{"compound": "TiNi2Al5", "space_group": "I4/mmm, no. 139", "method": "PET-OMat-S (machine-learned potential)", "volume [Å³/atom]": 13.9}
{"compound": "ZnNi5", "space_group": "Cmmm, no. 65", "system": "-1.5% [100] uniaxial strain", "method": "PET-OMat-S (machine-learned potential)", "volume [Å³/atom]": 11.1}
{"compound": "BaGd2Se3", "space_group": "C2/m, no. 12", "system": "+0.8% (100) biaxial strain", "method": "r2SCAN meta-GGA", "volume [Å³/atom]": 28.1}
{"compound": "Mn13Sn3", "space_group": "Pm-3m, no. 221", "method": "r2SCAN meta-GGA", "remark": "doubtful: the cell isn't fully relaxed", "volume [Å³/atom]": 14.7}
{"compound": "NiLiAs", "space_group": "F-43m, no. 216", "method": "r2SCAN meta-GGA", "volume [Å³/atom]": 14.0}
{"compound": "Ba2Mg3Sb2O2", "space_group": "I4/mmm, no. 139", "method": "DFT (PBEsol)", "volume [Å³/atom]": 22.3}
{"compound": "UCuAs2", "space_group": "P4/nmm, no. 129", "system": "+1.5% (001) biaxial strain", "method": "r2SCAN meta-GGA", "volume [Å³/atom]": 19.3}
{"compound": "Y2C", "space_group": "R-3m, no. 166", "method": "vdW-DF-cx+U", "volume [Å³/atom]": 22.3, "experiment": "volume 22.71 Å³/atom (diffraction)"}
{"compound": "GaAlPAs", "space_group": "Pmm2", "system": "-3% biaxial strain in the (001) plane", "method": "DFT (PBEsol)", "volume [Å³/atom]": 20.8}
{"compound": "RuNi3Cu4", "space_group": "Cmm2, no. 35", "method": "MACE-MPA-0 (machine-learned potential)", "volume [Å³/atom]": 11.9}
{"compound": "LaMnRuP2", "space_group": "I-4m2, no. 119", "method": "SevenNet-l3i5 (machine-learned potential)", "volume [Å³/atom]": 17.1}
{"compound": "Mg2Ni10As3P", "space_group": "C2, no. 5", "method": "CHGNet 0.3.0 (machine-learned potential)", "volume [Å³/atom]": 13.1}